Computed values

Q: What does r²SCAN give for tetragonal HfTiRh (space group I4mm, #107)?
A: The formation enthalpy is -0.62 eV atom⁻¹.

Q: What does r²SCAN give for orthorhombic CaYPdCu (space group Amm2, #38)?
A: The formation enthalpy is -0.49 eV atom⁻¹.

Q: What does r²SCAN give for trigonal GdHoAg$_2$O$_4$ (space group P$\bar{3}$m1, #164)?
A: The formation enthalpy is -2.45 eV atom⁻¹.

Task: estimate the r2SCAN+rVV10 result for triclinic C$_{13}$H$_{16}$N$_2$O$_2$S (space group P$\bar{1}$, #2).
Answer: formation enthalpy -0.20 eV atom⁻¹

Task: estimate the r²SCAN result for orthorhombic CuNiS$_2$ (space group Cmc2$_1$, #36).
Answer: formation enthalpy -0.37 eV atom⁻¹

Q: What does r2SCAN+rVV10 give for rhombohedral Tb$_7$MnI$_{12}$ (space group R$\bar{3}$, #148)?
A: The formation enthalpy is -1.35 eV atom⁻¹.

Q: What does r²SCAN give for tetragonal CaW$_2$Si$_2$C (space group P4/mmm, #123)?
A: The formation enthalpy is -0.25 eV atom⁻¹.

Task: estimate the r2SCAN+rVV10 result for tetragonal MnGeAsO (space group P4/nmm, #129).
Answer: formation enthalpy -0.54 eV atom⁻¹

Task: estimate the r²SCAN result for hexagonal ErPdSn (space group P$\bar{6}$2m, #189).
Answer: formation enthalpy -0.99 eV atom⁻¹

Q: What does r²SCAN give for rhombohedral CaLaON (space group R3m, #160)?
A: The formation enthalpy is -2.30 eV atom⁻¹.

Q: What does r²SCAN give for orthorhombic Ti$_4$NiC$_2$ (space group Cmcm, #63)?
A: The formation enthalpy is -0.72 eV atom⁻¹.

Task: estimate the r²SCAN result for orthorhombic LaMgNi (space group Pmma, #51).
Answer: formation enthalpy -0.22 eV atom⁻¹

Task: estimate the r2SCAN+rVV10 result for monoclinic KInAs (space group C2/m, #12).
Answer: formation enthalpy -0.57 eV atom⁻¹

Q: What does r²SCAN give for tetragonal Sr$_2$CuNSe (space group P4/mmm, #123)?
A: The formation enthalpy is -1.18 eV atom⁻¹.

Task: estimate the r2SCAN+rVV10 result for rhombohedral LaYBiAs (space group R3m, #160).
Answer: formation enthalpy -1.49 eV atom⁻¹

Task: estimate the r²SCAN result for tetragonal PrMgSn (space group I4/mmm, #139).
Answer: formation enthalpy -0.70 eV atom⁻¹

Task: estimate the r²SCAN result for Tl2IrF6 (space group P-3m1).
Answer: formation enthalpy -1.90 eV atom⁻¹

Q: What does r²SCAN give for orthorhombic Pt$_5$Al$_3$ (space group Pbam, #55)?
A: The formation enthalpy is -0.96 eV atom⁻¹.
As measured, Pt5Al3 (Pbam) has a formation enthalpy of -704 kJ/mol (quoted from the de Boer and Pretorius compilations).

Task: estimate the r²SCAN result for monoclinic Pd$_8$Ag$_2$Bi (space group C2/m, #12).
Answer: formation enthalpy -0.13 eV atom⁻¹

Q: What does r2SCAN+rVV10 give for Fr2BePo2 (space group Ibam)?
A: The formation enthalpy is -0.74 eV atom⁻¹.

Q: What does r2SCAN+rVV10 give for Ca2La4Sb3N2 (space group I4/mmm)?
A: The formation enthalpy is -1.39 eV atom⁻¹.

Q: What does r²SCAN give for monoclinic CaNiZn$_{11}$ (space group C2/m, #12)?
A: The formation enthalpy is -0.19 eV atom⁻¹.

Q: What does r²SCAN give for triclinic Ba$_3$Mn$_3$N$_5$ (space group P$\bar{1}$, #2)?
A: The formation enthalpy is -0.71 eV atom⁻¹.

Task: estimate the r²SCAN result for MgIrSb (space group Pnma).
Answer: formation enthalpy -0.37 eV atom⁻¹

Task: estimate the r²SCAN result for hexagonal CmPtAs (space group P$\bar{6}$m2, #187).
Answer: formation enthalpy -1.27 eV atom⁻¹

Q: What does r²SCAN give for tetragonal La$_2$YSn$_2$ (space group P4/mbm, #127)?
A: The formation enthalpy is -0.86 eV atom⁻¹.

Q: What does r2SCAN+rVV10 give for C16H16N4 (space group P-1)?
A: The formation enthalpy is 0.04 eV atom⁻¹.

Task: estimate the r²SCAN result for tetragonal Hf$_2$WAu (space group P4/mmm, #123).
Answer: formation enthalpy -0.28 eV atom⁻¹

Q: What does r²SCAN give for LiPd7 (space group Fm-3m)?
A: The formation enthalpy is -0.16 eV atom⁻¹.

Q: What does r²SCAN give for trigonal Rb$_2$LiIrH$_6$ (space group P$\bar{3}$m1, #164)?
A: The formation enthalpy is -0.52 eV atom⁻¹.

Q: What does r²SCAN give for η-carbide Mo$_3$Mn$_3$C?
A: The formation enthalpy is -0.05 eV atom⁻¹.

Q: What does r²SCAN give for monoclinic Cu$_3$GaF$_8$ (space group C2, #5)?
A: The formation enthalpy is -2.02 eV atom⁻¹.